Simulation summary

At the LDA level, neutral Zn on the vanadium site (7-fold site) in zinc metavanadate (ZnV2O6) (space group No. 38) (relative to the pure elements, supercell of 36 atoms) (remark: doubtful: it includes the strain energy of another functional's geometry) shows an E_f of 10.6 eV.
At the r2SCAN level, Pb4SnS4Te (space group R3m) shows an a-axis lattice constant of 4.283 Å, a cell length c of 52.33 Å, a D_calc of 7.212 g/cm3, an average nearest-neighbor distance of 2.996 Å and a min. internuclear distance of 2.925 Å.
At the HSE06 level, a neutral Sb vacancy (7-fold site) in La3HfSb5 (space group P63/mcm) (36-atom cell) shows an electronic density of states near the Fermi level (within about 0.4 eV) of 0.236 states/eV per atom.
According to PBEsol, Cd replacing In in Zn2In3AlO8 (zinc indium aluminum oxide) (space group No. 166) (substitution level 1/6) has a ΔE_sub of 2.8 eV.
At the HSE06 level, neutral Pt on the Ta site in intermetallic Ta2RuPt (space group No. 139) (32-atom host supercell) shows an electronic density of states near the Fermi level (within about 0.4 eV) of 0.513 states/eV per atom.
At the HSE06 level, the (10-10) surface of Mg2YPd4Al (space group R-3m) (5.2 Å film) shows a computed Eg of 0.0 eV.
According to r²SCAN+rVV10, Pt7SbS8 (space group No. 5) (short dopant–dopant distance) has a computed highest occupied to lowest unoccupied eigenvalue gap of 0.000 eV.
According to r2SCAN, Sn on a lattice site (6-fold site) in α-rhombohedral elemental boron (substitution level 1/48) has a computed widest DOS gap near the Fermi level EF of 1.047 eV and a computed highest occupied to lowest unoccupied eigenvalue gap of 0.000 eV. In the lab, undoped B (β-rhombohedral, R-3m) shows a band gap of 1.45 eV (indirect interband, 10B enriched, extrapolated to 0 K).
According to optB86b-vdW, a slab model of the (001) surface of intermetallic ZrAgAl (~11 Å thick, indexed on the ordered crystal's axes) has an electronic density of states near the Fermi level (within about 0.2 eV) of 0.711 states/eV per atom.
At the r²SCAN+D3(BJ) level, a (100)-oriented surface of BaZnTiSe4 (barium zinc titanium selenide) (space group No. 125) (12.2 Å thick) shows a surface energy σ of 0.3 J/m^2.
At the N12 level, intermetallic Ta3NbGa2 (space group No. 38) shows a formation energy of -0.2 eV/atom.
According to HSE06, a (100)-oriented surface of Y2Sc2CSb2 (space group No. 139) (6.7 Å thick) has a vacuum work function of 3.3 eV.
According to HSE03, a sheet of Sb2SSe2 (space group R3m) (3 layers) has a computed Eg^dir of 0.324 eV. Measurements on Sb2SSe2 (alloy, Pnma) find a band gap of 1.25 eV (nanostructure, optical absorption).
At the HSE06+D3(BJ) level, neutral Se on the Ta site in TaNb2WSe8 (tantalum niobium tungsten selenide) (space group No. 25) (48-atom host supercell) shows an electronic density of states near the Fermi level (within about 0.4 eV) of 0.315 states/eV per atom.
At the optB88-vdW level, a slab model of the (10-11) surface of intermetallic Au3SnBi3 (~14 Å thick, indexed on the ordered crystal's axes) shows an electronic density of states near the Fermi level (within about 0.2 eV) of 0.408 states/eV per atom.
At the PBEsol level, a (10-10)-oriented surface of CdCo2F6 (cadmium cobalt fluoride) (space group No. 162) (4.5 Å thick) shows a magnetic moment of 0.7 μB/atom.
At the HSE06 level, S substituting for Sb in CaZnSbH (space group R3m) (1 in 8) shows a computed widest DOS gap near the Fermi level EF of 0.655 eV and a computed highest occupied to lowest unoccupied eigenvalue gap of 0.000 eV.
According to PBEsol, the (0001) surface of Pd2Sn3 (space group P63/mmc) (19.5 Å film) has a vacuum work function of 4.0 eV.
At the r²SCAN+rVV10 level, intermetallic ZrTi2Fe3 (space group No. 123) (remark: doubtful) shows an electronic density of states near the Fermi level (within about 0.4 eV) of 0.342 states/eV per atom.
At the r2SCAN level, MoAsP (space group No. 1) shows a formation energy of -0.4 eV/atom.
At the r2SCAN level, the (110) surface of RhAu2Zn3 (space group P4/mmm) (4.3 Å film) shows an average nearest-neighbor distance of 2.628 Å, a distance between the top and bottom atomic planes of the slab of 2.367 Å and a min. internuclear distance of 2.538 Å.
At the AM05 level, neutral Cd on the Sn site in ilmenite-type cadmium metastannate (relative to the pure elements, supercell of 40 atoms) (remark: doubtful: it includes the strain energy of another functional's geometry) shows an E_f of 5.4 eV.
At the optB88-vdW level, Pb substituting for Al in Pd3Al (space group I4/mcm) (1 in 8) (remark: doubtful: it includes the strain energy of another functional's geometry) shows a ΔE_sub of 1.8 eV.
According to PBEsol, intermetallic FeGa (space group No. 166) has a formation energy of -0.2 eV/atom.
According to PBEsol, Co6Mg3AlSi2 (cobalt magnesium aluminum silicide) (space group No. 71) has a computed Eg of 0.0 eV.
At the LDA level, BaSrIrO4 (barium strontium iridium oxide) (space group No. 63) shows an electronic density of states near the Fermi level (within about 0.4 eV) of 0.471 states/eV per atom.
At the HISS level, intermetallic AgInBi (space group No. 71) shows an electronic density of states near the Fermi level (within about 0.2 eV) of 0.358 states/eV per atom.
At the r2SCAN level, the (001) surface of Pt4Ag (space group C2/m) (12.0 Å film) shows a surface energy σ of 2.1 J/m^2.
At the PBEsol+SOC level, intermetallic U2Co2Sn (space group No. 127) (remark: doubtful) shows an electronic density of states near the Fermi level (within about 0.2 eV) of 1.977 states/eV per atom, a largest on-site spin moment of 0.365 Bohr magnetons and a maximum absolute site-resolved orbital moment m_orb of 0.454 Bohr magnetons.
At the r²SCAN+rVV10 level, As replacing O (next to 2 Ge and 1 Si) in GeSiO4 (space group No. 65) (substitution level 1/32) shows a ΔE_sub of 10.4 eV.
According to WC, intermetallic TaV5 (space group No. 10) has an electronic density of states near the Fermi level (within about 0.4 eV) of 1.567 states/eV per atom.
According to PET-OMAD-S (machine-learned potential), Cl replacing S (site 2 of 7) in TiSn3S7Te (space group No. 156) (substitution level 1/21) (remark: doubtful: it includes the strain energy of another functional's geometry) has a ΔE_sub of -0.3 eV.